## cesium lead chloride CsPb₂Cl₅ (Immm, #71), neutral Cl vacancy defect (4-fold site), supercell of 32 atoms
DFT-PBEsol results
calculated widest gap near the Fermi level: 2.510 eV
calculated gap between filled and empty levels: 0.171 eV
measured: undoped CsPb2Cl5 (I4/mcm): optical gap = 4.46 eV (powder, diffuse reflectance onset)

## copper cadmium gallium sulfide CuCd₂GaS₄ (Cm, #8), neutral Cu vacancy defect, supercell of 32 atoms
hybrid DFT (HSE06) results
calculated widest gap near the Fermi level: 1.304 eV
calculated gap between filled and empty levels: 0.000 eV

## La9In3N2 (P-3m1), C substituting for N, 1 in 4
DFT (LDA) results
remark: doubtful: it includes the strain energy of another functional's geometry
substitution energy: 3.2 eV

## CaC2-type BaO₂
hybrid DFT (HSE06) results
calculated smallest direct gap: 3.803 eV

## Cd₄Te₂SSe (Cm, #8)
OFR2 results
mean electron effective mass: 0.09 m_e

## (010) PbCd₂SeTe₂ surface (Cm, #8), 6.8-Å-thick slab
DFT (r2SCAN) results
electron affinity: 3.7 eV

## SrLaCuTe3 (P-1), neutral La-on-Sr antisite, 36-atom cell, from the pure elements
DFT-PBEsol results
formation energy: 0.1 eV

## zinc-blende HgTe, Ge-for-Te substitution, on 1 of 27 sublattice sites
DFT-PBEsol results
substitution energy: 1.5 eV

## (112̄0) Zr₄AlC₂Sb surface (P6̄m2, #187), 6.7-Å-thick slab
DFT-PBEsol results
work function: 3.4 eV

## niobium vanadium boride NbVB (I4/mmm, #139), (001) surface, 19.5-Å-thick slab
hybrid DFT (HSE06) results
density of states within about 0.2 eV of the Fermi level: 0.485 states/eV per atom

## Sc₂SbTe (P4/mmm, #123)
DFT-PBEsol results
density of states within about 0.2 eV of the Fermi level: 0.482 states/eV per atom
mean Fermi velocity: 5.483 10⁵ m/s
shear modulus (Hill average): 39.86 GPa
Young's modulus (Hill average): 101.0 GPa
elastic constant C11: 120.7 GPa
elastic constant C12: 75.53 GPa

## Sn₂GeS₂Se₄, sheet
r2SCAN+D3(BJ) results
calculated band gap: 0.8 eV

## strontium silver aluminum silicide SrAgAl₂Si (Imm2, #44), (010) surface, 4.4-Å-thick slab
vdW-DF-C09 results
remark: doubtful: it includes the strain energy of another functional's geometry
surface energy: 1.2 J/m2

## A15 Cr₃Rh
DFT (r2SCAN) results
density of states within about 0.4 eV of the Fermi level: 1.391 states/eV per atom

## Nb₂W₂CN₃ (P3m1, #156), Ti-for-Nb substitution (site 1 of 4), Ti doping level: 25%
r2SCAN+SOC results
density of states within about 0.4 eV of the Fermi level: 0.218 states/eV per atom

## Co2AuSi4 (R-3m), Cd substituting for Au, 1 in 4
rev-vdW-DF2 results
density of states within about 0.4 eV of the Fermi level: 0.373 states/eV per atom